Simulation summary

hexagonal MgIn5 (P-62m), (10-10) face, film 5.0 angstroms in thickness / PET-OMAD-S (machine-learned potential) / surface energy 0.52 J/m2
orthorhombic HfZrTiN3 (Imm2), (010) face, film 8.9 angstroms in thickness / rVV10 / work function 2.75 eV
L10 PdAu (P4/mmm) / r2SCAN / mean Fermi velocity 5.838 10⁵ m/s
alpha-cristobalite SiO2 (P41212), (001) surface, 7.0 Å film / rev-vdW-DF2 (remark: doubtful: it includes the strain energy of another functional's geometry) / surface energy 1.96 J/m2; vs experiment: SiO2 (amorphous): mean surface energy = 0.26 J/m² (296 K, total surface energy, anhydrous, heat of solution)
rhombohedral lithium hexafluoroarsenate (R-3), As-site Sb (Sb(As)), substitution level 1/4 / r2SCAN / substitution energy -1.40 eV
trigonal TaW3S7Se (P3m1), neutral W vacancy (V(W)) (site 2 of 3), calculated in a cell of 36 atoms / PBE+D3(BJ) / mean outward shift of the defect site's first shell of neighbours 0.011 Å / largest shift of a host atom 0.307 Å
stannite-type copper cadmium tin selenide, neutral Se vacancy (V(Se)), 32-atom simulation cell, with respect to the elemental phases / PBEsol / formation energy 1.65 eV
trigonal InGaN2 (P3m1), neutral In vacancy (V(In)) (site 1 of 3), calculated in a cell of 36 atoms / HSE06+D3(BJ) / net spin moment of the cell 3 μB / largest spin moment on one atom 0.574 μB
Ga3As2Sb (P3m1), Si substituting for As (site 1 of 2), 1 in 8 / PBEsol / lattice constant a 4.104 Å / lattice constant c 10.15 Å / mean distance from the doped site to its 4 nearest neighbours 2.407 Å / change in volume per atom -0.831 %
Ca2Si3B (R32) / PET-MAD-S 1.6 (machine-learned potential) / elastic constant C44 36.05 GPa / highest zone-centre vibration of the computed cell 627.1 cm⁻¹
MoWIr2O8 (P-1) / PBEsol / mean distance from Mo to its 6 nearest neighbours 1.986 Å
rhombohedral rubidium oxide (R-3m) / r2SCAN (remark: doubtful: it includes the strain energy of another functional's geometry) / formation energy -1.04 eV/atom; vs experiment: Rb2O (antifluorite, Fm-3m): formation enthalpy = -330 kJ/mol (298 K)
monoclinic aluminum chloride (C2/m), two-dimensional crystal, 2-layer / LDA / electron affinity 2.32 eV
HfZr3CN3 (Pmmm), Mo substituting for Hf, 1 in 4 / PBEsol / density of states within about 0.4 eV of the Fermi level 0.275 states/eV per atom
monoclinic Ti3Sn2Sb2 (C2/m) / SevenNet-l3i5 (machine-learned potential) / shear modulus (Hill average) 20.53 GPa / Young's modulus (Hill average) 55.76 GPa
monoclinic Cd2ZnS2Se (Cm) / LDA / lattice constant a 13.32 Å / lattice constant b 3.980 Å / lattice constant c 5.700 Å / density 5.256 g/cm³ / mean distance to the nearest neighbour 2.380 Å / β of the conventional cell 115.1 °
B19 TiPt (Pmma), neutral Pt-on-Ti antisite, 32-atom cell / PBE / density of states within about 0.4 eV of the Fermi level 0.973 states/eV per atom
Sr2PbO4 (Pbam) / r2SCAN0 / calculated widest gap near the Fermi level 3.595 eV / calculated gap between filled and empty levels 3.595 eV; vs experiment: band gap = 1.75 eV (orthorhombic Pbam, powder, 300 K, UV-Vis diffuse reflectance)
trigonal Mo4SSe7 (P3m1), Mo-site Al (Al(Mo)) (site 2 of 4), substitution level 1/12 / PET-OMat-S+D3(BJ) (machine-learned potential) / substitution energy 2.35 eV
cubic GeTiO4 (F-43m) / PBE / calculated widest gap near the Fermi level 4.422 eV / calculated gap between filled and empty levels 4.422 eV
trigonal InAl2NP2 (P3m1), (11-20) face, film 7.5 angstroms in thickness / PBEsol+D3(BJ) / ionization energy 5.32 eV
Ga5N2PSb2 (Cm) / LAK / calculated band gap 0.00 eV
cubic Li2AgSn (Fm-3m), (110) face, film 6.7 angstroms in thickness / LDA / surface energy 0.81 J/m2
hexagonal Ba3GaN3 (P63/m), (0001) face, film 5.7 angstroms in thickness / PBE0@PBE / calculated smallest direct gap 2.444 eV